Calculations on Ti2Pt2SSe7 in P3m1 with GFN1-xTB (tight binding) (remark: doubtful: it relaxed to a cell whose proportions differ from the given one's by over 8%) yield a computed energy gap of 0.0 eV.

Calculations on AlGa2InO6 in R3, #146 (+1% biaxial (0001) strain at constant perpendicular cell length) with PBE0@PBE yield a computed energy gap of 4.4 eV.

With r2SCAN0, we obtain for LaSO in Cmce, #64 (uniaxially strained by +1.5% along [100]) a computed energy gap of 3.3 eV. As measured, LaSO (Cmce) has an optical gap of 2.56 eV (the onset of absorption within the sulphur pairs, at an unstated temperature, by diffuse reflectance, on a powder).

Calculations on AlGaO3 in R-3, #148 (+1.5% biaxial (0001) strain at constant perpendicular cell length) with HSE06@PBE yield a computed energy gap of 5.1 eV. In experiments on AlGaO3 (alloy, R-3c), the band gap is 6.45 eV (film, XPS energy-loss onset).